Simulation summary

Crystal; Symmetry; Case; Method; Remark; Result; lab value
GeBi2Te4; No. 166; Be_Bi center, 1 out of 8; rVV10; -; "lattice constant a 4.376 Å; lattice constant c 42.14 Å; mean distance from the doped site to its 6 nearest neighbours 3.288 Å; change in volume per atom -1.992 %"; -
PdAg (11-20); No. 187; 5.6 Å thick film; r2SCAN-L; -; density of states within about 0.2 eV of the Fermi level 0.700 states/eV per atom; -
Sr2Bi2O2Se3; C2/m; -; r2SCAN; -; volume 24.8 Å³/atom; Sr2Bi2O2Se3 (P21/c): volume 24.33 Å³/atom (295 K, diffraction)
LiFeSn2O6; No. 146; -; PBEsol; doubtful: two programs disagree under PBEsol; computed band gap 0.69 eV; -